We ran PET-OMat-S (machine-learned potential) on Pt2GePb (Pmn21, #31) and found that its modulus of rigidity (Hill average) is 29.66 GPa and its Hill-averaged Young's modulus is 81.41 GPa.

When Mo3ReS7Se (P3m1, #156) (biaxial ε∥ = +1%, (0001) plane) is calculated with PBE+D3(BJ), the length of lattice vector a is 3.200 Å, the c is 23.98 Å, the crystallographic density Dx is 6.068 g/cm³, the mean nearest-neighbour distance is 2.413 Å, the shortest Re–neighbor distance in the first coordination shell is 2.389 Å and the longest Re bond length in the first coordination shell is 2.389 Å.

When HInO2 (Pmn21, #31) is calculated with PBEsol, the frequency of the lowest Γ-point optical mode (negative values denote imaginary frequencies) is 99.37 cm⁻¹, the average high-frequency dielectric constant is 4.275 and the n∞ (orientational average) is 2.067.

When Ta3NbO10 (Pm, #6) (at p = 10 GPa) is calculated with HSE06@PBE, the calculated direct gap Eg,dir is 4.560 eV.

When MgSb2O6 (Cmmm, #65) is calculated with PBEsol+D3(BJ) (remark: doubtful: it includes the strain energy of another functional's geometry), the energy per atom referenced to the P42/mnm atomic arrangement is 70.20 meV per atom.

We ran PBEsol on Sr2Cu3O5 (Immm, #71) (biaxial ε∥ = -3%, (100) plane) and found that its length of lattice vector a is 3.515 Å, its b-axis lattice constant is 3.797 Å, its c is 17.80 Å, its crystallographic density Dx is 6.233 g/cm³, its mean nearest-neighbour distance is 2.030 Å and its shortest Sr–neighbor distance in the first coordination shell is 2.587 Å.

When Sc (Im-3m) is calculated with PBE, the V/N is 25 Å³/atom. In experiments on Sc (P63/mmc), the volume is 24.97 Å³/atom (diffraction).

We ran PBEsol on Pt3LiPd (Cm, #8) (remark: doubtful) and found that its D(E) averaged from about 0.4 eV below to about 0.4 eV above EF is 1.048 states/eV per atom.